Simulation summary

DFT (LDA) run on rhombohedral Ga1 In1 S1 Te1 [R3m] finished: calculated smallest direct gap = 0.503 eV
DFT-r2SCAN run on InGaS3 [P61], -4.5% uniaxial strain along [0001] finished: calculated smallest direct gap = 2.707 eV [measured: unstrained InGaS3 (P61): band gap 2.73 eV (imaging spectroscopic ellipsometry)]
DFT-PBEsol run on monoclinic zinc metavanadate (ZnV2O6) [C2], under uniaxial strain of -3% in the [100] direction, other dimensions fixed finished: calculated smallest direct gap = 2.601 eV [measured: unstrained ZnV2O6 (C2/m): smallest direct gap 2.6 eV (powder, diffuse reflectance)]
DFT-PBEsol run on hexagonal tungsten disilicide, +2% [0001] uniaxial strain (remark: doubtful: the gap is so narrow that the bands may be crossed or inverted) finished: calculated smallest direct gap = 0.650 eV